Computed values

| formula | symmetry | experiment | method | volume [Å³ per atom] |
|---|---|---|---|---|
| hexagonal NiFe | P6₃/mmc, #194 | NiFe (P4/mmm): volume 11.49 Å³/atom (diffraction) | r²SCAN | 11 |
| monoclinic InScNa₂O₄ | P2/m, #10 | - | r²SCAN | 12 |
| AmV2O5 | Pmmn | - | r2SCAN+U | 13 |
| Na4P4O8N4H4·2H2O | C2/c | - | r²SCAN | 11 |
| SmErCr2O8 | F222 | - | r2SCAN+U | 13 |
| Pt2TiGa | I4/mmm | - | r²SCAN | 15 |
| monoclinic Hf₃TeCl₇ | Cm, #8 | - | r2SCAN+rVV10 | 27 |
| tetragonal ZnAg₂Zr₃ | P4/mmm, #123 | - | r²SCAN | 20 |
| triclinic Ga₂Ni₁₃ | P1̄, #2 | - | r²SCAN | 11 |
| tetragonal PuCe₂O₄Se | P4/mmm, #123 | - | r2SCAN+U | 17 |
| RbLaHgCl6 | P-31c | - | r2SCAN+rVV10 | 33 |
| monoclinic PtRh₅Hf₄ | C2/m, #12 | - | r²SCAN | 17 |
| tetragonal Al₃Pt₄TiY₂ | P4̄m2, #115 | - | r²SCAN | 18 |
| orthorhombic Au₂Cs₅OI | Immm, #71 | - | r2SCAN+rVV10 | 43 |
| tetragonal UBaTlS₄ | I4mm, #107 | - | r2SCAN+rVV10 | 30 |
| IrGa2 | Pnma | IrGa2 (Cmcm): volume 15.32 Å³/atom (diffraction) | r²SCAN | 15 |
| monoclinic ErLiP₄O₁₂ | C2/c, #15 | - | r²SCAN | 12 |
| monoclinic RhMgCa₄ | C2/c, #15 | - | r²SCAN | 31 |
| orthorhombic InPtPd₄ | Cmmm, #65 | - | r²SCAN | 16 |
| tetragonal Ru₂ZrSi₂ | I4/mmm, #139 | - | r²SCAN | 16 |
| Cs2Mg3NpF12 | R-3m | - | r²SCAN | 16 |
| triclinic PdClF₃ | P1, #1 | - | r2SCAN+rVV10 | 17 |
| monoclinic LaC | C2/m, #12 | - | r²SCAN | 20 |
| orthorhombic MnCr₅V₆ | Immm, #71 | - | r²SCAN | 13 |